compound	symmetry	system	method	result	observed
Hg1 K2 Se4 Sn1	I-42m	-	r2SCAN meta-GGA	elastic Debye temperature 171.0 K	-
BiTe	F-43m	-	rSCAN	volume 46.6 Å³ per atom	BiTe (P-3m1): volume 33.89 Å³/atom (diffraction)
Al3 Pt1 Ti2	P6_3/mmc	(0001) biaxial strain, ε∥ = +3%, ε⊥ = 0	r2SCAN meta-GGA	density of states within about 0.4 eV of the Fermi level 0.461 states/eV per atom; spin polarisation near the Fermi level -10.28 %; largest spin moment on one atom 1.109 μB	-
Ge1 Se1 Sn1 Te1	R3m	uniaxial strain ∥ [0001]: +3%, transverse dimensions constant	HSE06 hybrid DFT	theoretical smallest direct gap 0.681 eV	-